| crystal | symmetry | system | measured | method | remark | result |
|---|---|---|---|---|---|---|
| orthorhombic germanium dioxide (110) surface | #20 | film thickness 4.4 Å | - | PBE+D3(BJ) | doubtful: it includes the strain energy of another functional's geometry | surface energy 0.4 J m⁻² |
| KNaTe | Pnma | (001) surface, 18.8 Å film | - | PBE0@PBE | - | E_vac − E_VBM 4.5 eV |
| monoclinic PdPTe (010) surface | #8 | film thickness 9.1 Å | - | LDA | - | density of states N(E) averaged over approximately EF ± 0.2 eV 0.446 states/eV per atom |
| osbornite (titanium nitride) | - | (110) surface, film thickness 8.9 Å | - | LDA | - | density of states N(E) averaged over approximately EF ± 0.2 eV 0.384 states/eV per atom |
| trigonal Sn3TiS3Se5 | #156 | Sb at the Sn position (Sb_Sn) (site 1 of 3), site fraction 1/9 | - | PBE+D3(BJ) | - | substitutional energy 0.8 eV |
| CrSbS3 | P3m1 | sheet, 1 layer | - | LDA | - | density of states N(E) averaged over approximately EF ± 0.2 eV 0.480 states/eV per atom; spin polarization near the Fermi level 87.28 %; largest single-site spin moment (m_max) 2.869 μB |
| CuAu-ordered Ga2PAs | #115 | neutral P self-interstitial (P_i), pure-element reservoirs, 32-atom supercell | - | PBEsol | - | formation energy E_f 3.1 eV |
| AgRu | P-6m2 | (11-20) surface, 4.0 Å film | - | r2SCAN | - | density of states N(E) averaged over approximately EF ± 0.2 eV 1.564 states/eV per atom |
| B2NAs | C2/m | (010) surface, 3.9 Å film | - | PBE | - | WF 4.8 eV |
| monoclinic ZrTiPTe2 | #12 | sheet, 1L | - | optB88-vdW | - | calculated band gap Eg 0.0 eV |
| tetragonal Li4NF (001) surface | #88 | film thickness 7.4 Å | - | HSE06 | - | E_vac − E_CBM 1.4 eV |
| chalcopyrite silver gallium sulfide | - | - | band gap = 2.75 eV (chalcopyrite) | HSE06@PBE | - | calculated largest Eg near the Fermi energy 2.209 eV; calculated electronic gap between occupied and empty levels 2.209 eV |
| InGaAs2 | P3m1 | (11-20) surface, 4.2 Å film | - | PBE | - | average nearest-neighbor distance 2.483 Å; separation of the film's two opposite outermost atomic planes 2.804 Å; min. internuclear distance 2.435 Å |
| monoclinic GaRu2P (100) surface | #4 | film thickness 9.4 Å | - | PBEsol | - | calculated band gap Eg 0.0 eV |
| Rb2ClI | P4/mmm | (110) surface, 8.8 Å film | - | r2SCAN | - | E_vac − E_VBM 5.5 eV |
| zinc-blende ZnS (110) surface | #216 | film thickness 3.8 Å | electron affinity = 3.8 eV ((110) face, photoemission ionisation energy minus band gap) | HSE06@PBE | - | E_vac − E_CBM 3.1 eV |
| monoclinic AlGa3In4N8 | #8 | Pb at the In position (Pb_In) (site 2 of 4), site fraction 1/8 | - | PBEsol | - | calculated largest Eg near the Fermi energy 0.239 eV; calculated electronic gap between occupied and empty levels 0.000 eV |
| tetragonal LaSbTe | #129 | Pb at the Sb position (Pb_Sb), site fraction 1/8 | - | PBE | - | a-axis length 4.447 Å; c 9.606 Å; mean dopant-site bond length (CN = 8) 3.349 Å; ΔV_atom/V_atom 0.412 % |
| hexagonal MoWTe4 | #187 | neutral Mo-on-Te antisite (Mo_Te) (next to 3 Mo), 24-atom supercell | - | rev-vdW-DF2 | - | calculated largest Eg near the Fermi energy 0.235 eV; calculated electronic gap between occupied and empty levels 0.000 eV |
| monoclinic SnZrS4 | #10 | - | - | r2SCAN+D3(BJ) | - | E_f -1.2 eV/atom |
| tetragonal AlCoAg (110) surface | #107 | film thickness 10.2 Å | - | r2SCAN | - | WF 4.7 eV |
| orthorhombic platinum digermanide | #58 | Bi at the Ge position (Bi_Ge), site fraction 1/16 | - | PBE | - | density of states N(E) averaged over approximately EF ± 0.4 eV 0.342 states/eV per atom |
| Ti2SiGe | C2/m | neutral Ge vacancy, under +2.4% of biaxial strain in the (001) plane (on the ordered crystal's own axes), 36-atom cell, from the pure elements | - | PBE | - | formation energy E_f 1.4 eV |
| Hf2TaC3 | I4/mmm | neutral Ta vacancy, 30-atom cell, from the pure elements | - | PBE | - | formation energy E_f 6.4 eV |
| orthorhombic barium monosilicide | #63 | - | volume = 30.97 Å³/atom (diffraction) | PBEsol | - | V/N 30 Å³/atom |
| RhPt | P4/mmm | - | - | PET-OMAD-S (machine-learned potential) | - | V/N 14 Å³/atom |
| rhombohedral Li4NI | #166 | - | - | PBE | - | E_f -0.7 eV/atom |
| orthorhombic AlRe3 | #63 | C at the Al position (C_Al), site fraction 1/6 | - | r2SCAN | - | density of states N(E) averaged over approximately EF ± 0.4 eV 0.636 states/eV per atom |
| orthorhombic GeSi2 (010) surface | #44 | d_slab = 11.7 Å, hydrogen termination | - | HSE06@PBE | - | E_vac − E_CBM 3.3 eV |
| trigonal AlIn2P2As | #156 | - | - | RPBE | - | electron effective mass 0.09 m₀ |
| rhombohedral Zr2Hf2N3 | #160 | Nb at the Hf position (Nb_Hf) (6-fold site), site fraction 1/8 | - | SevenNet-0 (machine-learned potential) | - | substitutional energy 1.6 eV |
| rhombohedral PbEuTe2 | #166 | - | - | PBE | - | largest single-site spin moment (m_max) 6.641 μB |